Computed values

When Hf2V3Os (space group R-3m) is calculated with MACE-MPA-0 (machine-learned potential), the formation energy is -0.3 eV/atom.
We ran DFT (LDA) on Bi2TeI (space group R-3m) (biaxially strained by -2.4% in the (0001) plane) (remark: doubtful: the gap is so narrow that the bands may be crossed or inverted) and found that its calculated smallest direct gap is 0.113 eV.
When In4GaN5 (space group I4/m) (+1.6% axial strain in the [100] direction) is calculated with DFT-PBEsol (remark: doubtful: the gap is so narrow that the bands may be crossed or inverted), the calculated band gap is 0.1 eV. In the lab, Ga0.2In0.8N (alloy, P63mc) shows a band gap of 0.98 eV (film, 10 K, photoluminescence).
We ran DFT (r2SCAN) on Sn2Sb2Te3S2 (space group Cm) and found that its calculated smallest direct gap is 0.388 eV.
We ran r²SCAN+D3(BJ) on Co2S (space group Cmcm) (at 2 gigapascals) and found that its volume is 13 Å³/atom.
When Rb2YBiS4 (space group P2/m) is calculated with hybrid DFT (HSE06), the volume is 28 Å³/atom.
We ran DFT (r2SCAN) on Ta3VC4 (space group Pm-3m) (uniaxial ε_[001] = +1.6%, ε_⊥ = 0) and found that its mean distance to the nearest neighbour is 2.205 Å, its shortest distance from V to its first shell of neighbours is 2.205 Å and its longest distance from V to its first shell of neighbours is 2.240 Å.
When C10F8 (space group P2_1/c) is calculated with rev-vdW-DF2, the mean electron effective mass is 6.56 m_e.
When Al3B4N4P3 (space group R3m) is calculated with MS-B86bl (remark: doubtful: it includes the strain energy of another functional's geometry), the formation energy is -0.4 eV/atom.
We ran hybrid DFT (HSE06) on BaYCu2Si2 (space group P-3m1) and found that its calculated band gap is 0.0 eV.
When WSnO4 (space group Pnna) (+1.5% shear strain between [001] and [100]) is calculated with DFT-PBEsol, the calculated smallest direct gap is 1.014 eV. Experiment gives unstrained WSnO4 (β (cubic), P213) a band gap of 2.7 eV (direct, approximate).
We ran DFT (LDA) on Hf3Ti2In3 (space group Immm) (remark: doubtful: it includes the strain energy of another functional's geometry) and found that its formation energy is -0.2 eV/atom.
We ran DFT (r2SCAN) on Ti4Mn3Fe (space group I4/mmm) (I4/mmm-type order, 42% pairs of dissimilar atoms) and found that its formation energy is -0.1 eV/atom.
We ran GAM on IrCu6 (space group R-3m) (remark: doubtful: it includes the strain energy of another functional's geometry) and found that its formation energy is 0.1 eV/atom.
We ran DFT (r2SCAN) on FePSe (space group P2_1/c) (uniaxial ε_[001] = +1.5%, ε_⊥ = 0) (remark: doubtful: the gap is so narrow that the bands may be inverted) and found that its mean electron effective mass is 1.78 m_e.
We ran DFT-PBEsol on Pd5AuIn4 (space group Immm) and found that its calculated band gap is 0.0 eV.
When InGa4AlSb6 (space group Pmm2) is calculated with DFT-PBEsol, the onset of strong absorption (10 per μm) is 1.344 eV, the reflectance at 589 nm is 44.91 %, the refractive index at 589 nm is 4.268, the extinction coefficient at 589 nm is 1.800, the refractive index at 193 nm is 0.700 and the extinction coefficient at 193 nm is 2.153.
When LaBr3 (lanthanum(III) bromide) (space group P6_3/mmc) is calculated with hybrid DFT (HSE06), the calculated band gap is 3.7 eV. When LaBr3 (P63/m) is measured, the optical gap is 5.4 eV (10 K, synchrotron luminescence excitation spectra).
We ran DFT (LDA) on Pd7Pb (space group Fm-3m) (at 2 gigapascals) and found that its density of states within about 0.2 eV of the Fermi level is 1.302 states/eV per atom.
We ran AM05 on Au3AgSn3 (space group Cm) (remark: doubtful: it includes the strain energy of another functional's geometry) and found that its formation energy is 0.0 eV/atom.
We ran GFN1-xTB (tight binding) on In2Ga3Al3As8 (space group P3m1) (P3m1-type order, 20% pairs of dissimilar atoms) and found that its volume is 23 Å³/atom.
We ran SevenNet-0+D3(BJ) (machine-learned potential) on C8H7PO2 (space group P2_1) (remark: doubtful: it relaxed to a cell whose proportions differ from the given one's by over 8%) and found that its volume is 10 Å³/atom.
We ran MN12-SX on Cu4GeSb3 (space group Pm-3m) and found that its calculated band gap is 0.0 eV.
We ran DFT (LDA) on VCrIr6 (space group P4/mmm) and found that its orbital moment of the most magnetic element is 0.019 μB, its Poisson's ratio (Hill average) is 0.227, its longitudinal speed of sound in a polycrystal is 5.986 km/s, its transverse speed of sound in a polycrystal is 3.557 km/s and its elastic Debye temperature is 494.8 K.
When CdCu8 (space group I4/mmm) is calculated with DFT-PBEsol, the lowest optical phonon at the zone centre (negative if imaginary) is 115.0 cm⁻¹.
We ran DFT (r2SCAN) on TaWO4 (space group Pmn2_1) and found that its volume is 11 Å³/atom.
We ran DFT-PBEsol on Mn13Co2 (space group C2/m) (at 2.5 GPa) (remark: doubtful) and found that its volume is 10 Å³/atom.
We ran sX-LDA on stibnite antimony(III) sulfide (-0.75% axial strain in the [001] direction) and found that its calculated band gap is 1.5 eV. Experiment gives unstrained Sb2S3 (orthorhombic, Pnma) a band gap of 1.7 eV (300 K).
When CaNbVO6 (space group P1) is calculated with hybrid DFT (HSE06), the onset of strong absorption (10 per μm) is 4.174 eV, the reflectance at 589 nm is 13.75 %, the refractive index at 589 nm is 2.179, the extinction coefficient at 589 nm is 0.000, the refractive index at 193 nm is 2.622 and the extinction coefficient at 193 nm is 0.792.
We ran MACE-MPA-0 (machine-learned potential) on Ca2AgAuAs2 (space group P-6m2) (remark: without LO-TO splitting) and found that its highest zone-center phonon frequency is 192 cm-1.
When wolframite-type indium orthoniobate (+1.6% axial strain in the [100] direction) is calculated with DD-r²SCANH, the calculated band gap is 5.3 eV.
When MgSn3O4 (space group P4mm) (at 2 GPa) is calculated with r²SCAN+D3(BJ), the change in volume is -6.314 %.